Simulation summary

1. C$_{16}$H$_{8}$F$_{2}$N$_{2}$Te$_{2}$ (P2$_{1}$/c): rVV10 V/N 12 Å3/atom
2. YPd2Al (P63/mmc): BLYP V/N 20 Å3/atom
3. S (I4/mmm), at 1 GPa: rVV10 V/N 22 Å3/atom; vs experimental value: S (Fddd) at ambient pressure: volume 25.76 Å³/atom (298 K, diffraction)
4. ordered Si$_{0.5}$Ge$_{0.125}$Sn$_{0.375}$ (P3m1), -0.8% equibiaxial strain in (0001): GFN1-xTB (tight binding) V/N 26 Å3/atom
5. Nb$_{3}$VS$_{6}$Se$_{2}$ (P3m1): rVV10 V/N 20 Å3/atom
6. In$_{4}$NSb$_{3}$ (R3m): PBEsol V/N 29 Å3/atom
7. C3H12AlN (R3m): rVV10 (remark: doubtful) V/N 9 Å3/atom
8. sodium fluoride NaF$_{5}$ (I4$_{1}$/amd): revTPSS V/N 13 Å3/atom
9. rutile-type IrO$_{2}$: SevenNet-l3i5 (machine-learned potential) V/N 11 Å3/atom; vs experimental value: volume 10.68 Å³/atom (diffraction)
10. ordered Hg$_{0.2}$Zn$_{0.8}$S$_{0.6}$Se$_{0.4}$ (Imm2): PET-OMat-S (machine-learned potential) V/N 23 Å3/atom
11. tantalum platinum aluminum germanide TaPt$_{2}$Al$_{2}$Ge (I4/mmm): r2SCAN V/N 15 Å3/atom
12. C$_{7}$Si (P$\bar{4}$m2): LAK V/N 7 Å3/atom